{"formula": "hexagonal MnTe", "observed": "formation enthalpy = -111.3 kJ/mol (powder, 298 K, calorimetry)", "xc": "SevenNet-l3i5 (machine-learned potential)", "remark": "not the ground state", "formation energy [eV/atom]": -0.13}
{"formula": "K4Na4Si3GeAs8", "sg": "C2", "xc": "DFT-LDA", "remark": "doubtful", "electron effective mass [m_e]": 0.16}
{"formula": "Ta3Al2SiC5", "sg": "P1", "xc": "GGA-PBEsol", "volume [Å³/atom]": 11.0}
{"formula": "In2GaN2As", "sg": "P3m1", "case": "(11-20) surface, 3.6 Å film", "xc": "PBE+D3(BJ)", "ionization potential [eV]": 5.14}
{"formula": "Co4HfZrSi3Ge", "sg": "Amm2", "xc": "GGA-PBE", "formation energy [eV/atom]": -0.67}
{"formula": "ZrTi2TaSi8", "sg": "Pmm2", "case": "Sb substituting for Si (site 4 of 8), 6.25% Sb", "xc": "r²SCAN", "lattice constant a [Å]": 3.616, "lattice constant b [Å]": 3.651, "lattice constant c [Å]": 14.06, "mean distance from the doped site to its 8 nearest neighbours [Å]": 2.675, "change in volume per atom [%]": 3.374}
{"formula": "CdO", "sg": "F-43m", "case": "(110) surface, 7.2 Å film", "xc": "GGA-PBEsol", "mean distance to the nearest neighbour [Å]": 2.131, "distance between the film's outermost nuclei [Å]": 5.464, "shortest distance between two atoms [Å]": 2.085}
{"formula": "ordered Ga0.5Al1.5O3", "sg": "R3", "case": "neutral gallium vacancy defect (Vac_{Ga}), cell size N_atoms = 40", "xc": "revTPSS", "net spin moment of the cell [μB]": 3, "largest spin moment on one atom [μB]": 0.427}
{"formula": "Mg2GaAl3O8", "sg": "Cm", "case": "neutral oxygen vacancy defect (Vac_{O}) (site 2 of 8), vs. pure elements, 28 atoms/cell", "xc": "TPSS", "remark": "doubtful: it includes the strain energy of another functional's geometry", "formation energy [eV]": 4.42}
{"formula": "CdNiTi2O6", "sg": "R3", "case": "bismuth substituting for cadmium (Bi_{Cd}), substituted fraction x = 1/4", "xc": "GGA-PBE", "remark": "doubtful", "calculated widest gap near the Fermi level [eV]": 1.135}
{"formula": "CaSO4", "sg": "P6222", "case": "neutral sulfur vacancy defect (Vac_{S}), vs. pure elements, 36 atoms/cell", "xc": "GGA-PBE", "remark": "doubtful: it includes the strain energy of another functional's geometry", "formation energy [eV]": 7.43}
{"formula": "Al2In2BP5", "sg": "Cm", "case": "(010) surface, 3.8 Å film", "xc": "DFT-LDA", "electron affinity [eV]": 4.06}
{"formula": "TiAlO3", "sg": "R3c", "xc": "MACE-MPA-0 (machine-learned potential)", "formation energy [eV/atom]": -2.98}
{"formula": "anatase HfO2(001)", "sg": "I41/amd", "case": "5.2 Å thick film", "observed": "bulk HfO2 (monoclinic, P21/c): band gap = 5.8 eV", "xc": "r²SCAN", "calculated band gap [eV]": 4.41}
{"formula": "In2AlP2As", "sg": "P3m1", "xc": "GGA-PBE", "lattice constant a [Å]": 4.158, "lattice constant c [Å]": 10.16}
{"formula": "SnPbGe2Si2", "sg": "Cm", "xc": "DFT-LDA", "volume [Å³/atom]": 25.9}
{"formula": "As4P3I3", "sg": "Cm", "case": "sheet, 1 layer", "xc": "HSEsol", "calculated smallest direct gap [eV]": 0.691}
{"formula": "Hf2SeSTe2", "case": "nanosheet", "xc": "GGA-PBE", "lattice constant a [Å]": 3.826, "mean distance to the nearest neighbour [Å]": 2.684, "height between the outermost atoms [Å]": 3.393, "mean distance from Se to its 3 nearest neighbours [Å]": 2.680, "mean distance from S to its 3 nearest neighbours [Å]": 2.539}
{"formula": "β-tin Si", "case": "substitutional indium (In_{Si}), dopant: In, 2.08%", "xc": "GGA-PBEsol", "remark": "doubtful", "density of states within about 0.4 eV of the Fermi level [states/eV per atom]": 0.379}
{"formula": "3C-SiC", "sg": "F-43m", "case": "neutral H interstitial, 54-atom cell, C-rich", "xc": "GGA-PBE", "formation energy [eV]": 2.59}
{"formula": "trigonal Te", "sg": "P3121", "case": "(0001) surface, 9.9 Å film", "observed": "Te (hexagonal, P3121): work function = 4.95 eV", "xc": "r2SCAN+D4", "work function [eV]": 4.70}
{"formula": "BiSb3Se2Te4", "sg": "Cm", "xc": "PET-MAD-S 1.6+D3(BJ) (machine-learned potential)", "lowest optical phonon at the zone centre (negative if imaginary) [cm⁻¹]": 40.96}
{"formula": "famatinite Cu3SbS4", "xc": "GGA-PBEsol", "density of states within about 0.4 eV of the Fermi level [states/eV per atom]": 0.328}
{"formula": "NiIn2", "sg": "I4/mcm", "case": "gold substituting for nickel (Au_{Ni}), substituted fraction x = 1/8", "xc": "PET-OMat-S (machine-learned potential)", "substitution energy [eV]": 0.10}